Q: What does MACE-MPA-0 (machine-learned potential) give for LiPt2V (space group P4/mmm)?
A: The volume is 13.9 Å³ per atom.

Task: estimate the MACE-MPA-0 (machine-learned potential) result for iron monoboride (space group P-6m2) (+0.75% uniaxial strain parallel to [1-100]).
Answer: volume 8.3 Å³ per atom
Experiment gives unstrained FeB (Pnma) a volume of 8.23 Å³/atom (300 K, diffraction).

Q: What does rSCAN give for RhGa<sub>2</sub> (space group Fm-3m)?
A: The volume is 16.6 Å³ per atom.

Task: estimate the HSE06 hybrid DFT result for Al<sub>7</sub>NSb<sub>6</sub> (space group I-4m2).
Answer: volume 25.5 Å³ per atom

Task: estimate the PET-OMat-S (machine-learned potential) result for Rh<sub>3</sub>Co<sub>5</sub> (space group I-4m2).
Answer: volume 12.2 Å³ per atom

Task: estimate the r2SCAN meta-GGA result for ScMn<sub>2</sub>B<sub>6</sub> (space group Immm).
Answer: volume 8.6 Å³ per atom

Task: estimate the CHGNet 0.3.0 (machine-learned potential) result for In<sub>2</sub>NbSbO<sub>8</sub> (space group P2).
Answer: volume 12.6 Å³ per atom

Task: estimate the r2SCAN+D3(BJ) result for TiBr<sub>2</sub>Cl (space group Amm2) ((100)-plane biaxial strain: +1%).
Answer: volume 27.2 Å³ per atom